compound	symmetry	case	theory	remark	volume [Å³ per atom]	measured
CsZnAlP2	C2/m	-	DFT (PBEsol)	-	25.2	-
SeS	P1	+2% biaxial strain in the (001) plane	rev-vdW-DF2	doubtful: it relaxed to a cell whose proportions differ from the given one's by over 8%	25.0	-
FeRh2S4	P-1	-	PET-OMat-S (machine-learned potential)	-	16.2	-
MgZnO2	C2/m	pressure: 16 GPa	PET-MAD-S 1.6+D3(BJ) (machine-learned potential)	-	8.7	-
Ag3PtCu2Al10	Amm2	-	DFT (r2SCAN)	-	15.3	-
Sr3ZnO4	Pm-3m	-	PBEsol+U	-	15.3	-
Ag4SiCO6	Pm	-	SCAN	-	12.4	-
silver aluminium sulfide	P3m1	-1% [11-20] uniaxial strain	AM05	-	17.8	unstrained AgAlS2 (P3m1): volume 18.14 Å³/atom (diffraction)
CdMg2ZnS4	P3m1	-	DFT-LDA	-	21.5	-
MgLa3Mn	Pm-3m	-	DFT (r2SCAN)	-	30.0	-
TaW3Cu2	Cmmm	+1.5% uniaxial strain along [010]	PET-MAD-S 1.6 (machine-learned potential)	-	15.0	-
C2H3P	Cmc2_1	-	r2SCAN+D3(BJ)	doubtful: two programs disagree under rVV10	13.2	-
Ba3CaTe2Se2	Imm2	-	DFT (r2SCAN)	-	37.7	-
TaVSi3C5	P3m1	-	PET-OMat-S (machine-learned potential)	-	11.5	-
GeIn4STe6	P-3m1	-1% (0001) biaxial strain	r2SCAN+rVV10	-	29.2	-
CdCu7O8	P3m1	-1% (0001) biaxial strain	PET-OMat-S (machine-learned potential)	-	12.0	-